Calculated properties

HSEsol gives the potassium scandium indium telluride KSc<sub>2</sub>InTe<sub>4</sub> (space group #166) a net spin moment of 0.0 μB per atom. r2SCAN meta-GGA predicts that ScPt<sub>2</sub>In intermetallic (space group #166) has a net spin moment of 0.0 μB per atom. r²SCAN+D4 predicts that Cl<sub>2</sub>·2H<sub>2</sub>O (space group #14) has a net spin moment of 0.0 μB per atom. r2SCAN meta-GGA predicts that SrNi<sub>2</sub>AsP (space group #129) has a net spin moment of 0.0 μB per atom. r2SCAN meta-GGA predicts that NiCrBO<sub>4</sub> (space group #62) (remark: the magnetic order is undecided) has a net spin moment of 0.0 μB per atom. r2SCAN meta-GGA predicts that BaSrBiScO<sub>6</sub> (space group #216) has a net spin moment of 0.0 μB per atom. DFT (PBE) predicts that the zirconium chloride ZrCl<sub>2</sub> (space group #62) has a net spin moment of 0.0 μB per atom. r²SCAN+U predicts that SrFe2O4 (space group P2/c) has a net spin moment of 0.0 μB per atom. r²SCAN+rVV10 predicts that La<sub>4</sub>Sn<sub>2</sub>ICl<sub>3</sub> (space group #156) has a net spin moment of 0.0 μB per atom. r2SCAN meta-GGA gives the cesium niobium oxide CsNbO<sub>3</sub> (space group #12) a net spin moment of 0.0 μB per atom. r2SCAN meta-GGA gives Ti<sub>3</sub>Nb<sub>2</sub>BSb<sub>3</sub> (space group #193) a net spin moment of 0.0 μB per atom. r²SCAN+U gives the barium chromium oxide Ba<sub>2</sub>CrO<sub>3</sub> (space group #71) a net spin moment of 0.0 μB per atom. Experimentally, Fe3Sn (P63/mmc) has a saturation moment per atom of 1.7 μB (single crystal, 2 K, SQUID magnetometry). r2SCAN meta-GGA gives Fe<sub>3</sub>Sn intermetallic (space group #221) a net spin moment of 2.0 μB per atom. r2SCAN meta-GGA gives the radium titanium oxide RaTiO<sub>3</sub> (space group #186) a net spin moment of 0.0 μB per atom. r2SCAN meta-GGA predicts that Au<sub>3</sub>Cd<sub>3</sub>Sn<sub>7</sub> intermetallic (space group #156) has a net spin moment of 0.0 μB per atom. r²SCAN+rVV10 predicts that Ba2ReO4 (space group I4/mmm) has a net spin moment of 0.0 μB per atom. r2SCAN meta-GGA predicts that Nb<sub>2</sub>SiTe<sub>4</sub> (space group #14) has a net spin moment of 0.0 μB per atom. r²SCAN+U+rVV10 predicts that MnCrBr4 (space group Fdd2) has a net spin moment of 0.7 μB per atom. r2SCAN meta-GGA predicts that NiGeAs (space group #31) has a net spin moment of 0.0 μB per atom. r2SCAN meta-GGA predicts that the thallium copper gallium telluride TlCu<sub>2</sub>GaTe<sub>4</sub> (space group #82) has a net spin moment of 0.0 μB per atom. BEEF-vdW gives the lithium silver barium bromide LiAgBa<sub>2</sub>Br<sub>6</sub> (space group #12) a net spin moment of 0.0 μB per atom. r2SCAN meta-GGA gives the vanadium manganese boride VMnB (space group #62) a net spin moment of 0.4 μB per atom. r²SCAN+rVV10 gives K<sub>3</sub>Ag<sub>2</sub>AuBi<sub>2</sub> intermetallic (space group #12) a net spin moment of 0.0 μB per atom. r2SCAN meta-GGA gives the gadolinium vanadium tungsten oxide GdVWO<sub>6</sub> (space group #7) a net spin moment of 0.0 μB per atom. r2SCAN meta-GGA gives SCl<sub>4</sub> (space group #217) a net spin moment of 0.0 μB per atom. r2SCAN meta-GGA gives CrFeNi<sub>2</sub> intermetallic (space group #51) a net spin moment of 0.0 μB per atom. r²SCAN+rVV10 gives the sodium nickel sulfide Na<sub>5</sub>NiS<sub>4</sub> (space group #121) a net spin moment of 0.0 μB per atom. r2SCAN meta-GGA gives the rhodium lead selenide Rh<sub>3</sub>Pb<sub>2</sub>Se<sub>2</sub> (space group #166) a net spin moment of 0.0 μB per atom. BEEF-vdW predicts that Mg2CdP2 (space group P-4m2) has a net spin moment of 0.0 μB per atom. r2SCAN meta-GGA predicts that UIr2Be2 (space group I4/mmm) has a net spin moment of 0.0 μB per atom. r2SCAN meta-GGA gives KNiO2 (space group P41212) a net spin moment of 0.0 μB per atom. r2SCAN meta-GGA gives KSrSb (space group P4/nmm) a net spin moment of 0.0 μB per atom.